Simulation summary

Experiment gives LiCl (Fm-3m) a volume of 17.00 Å³/atom (diffraction). MACE-MPA-0 (machine-learned potential) gives rock-salt LiCl a volume of 17 Å³/atom.

PET-MAD-S 1.6+D3(BJ) (machine-learned potential) predicts that In3Al4P5As2 (space group Cm) (remark: without LO-TO splitting) has a top optical phonon of 441 cm-1.

HSE06@PBE predicts that In2GaAlN4 (space group Cm) (-0.75% axial strain in the [100] direction) has a computed band gap of 1.6 eV.

DFT-PBEsol gives MgZn2Se3 (space group Imm2) (+3% axial strain in the [001] direction) a mean electron mass of 0.12 m_e.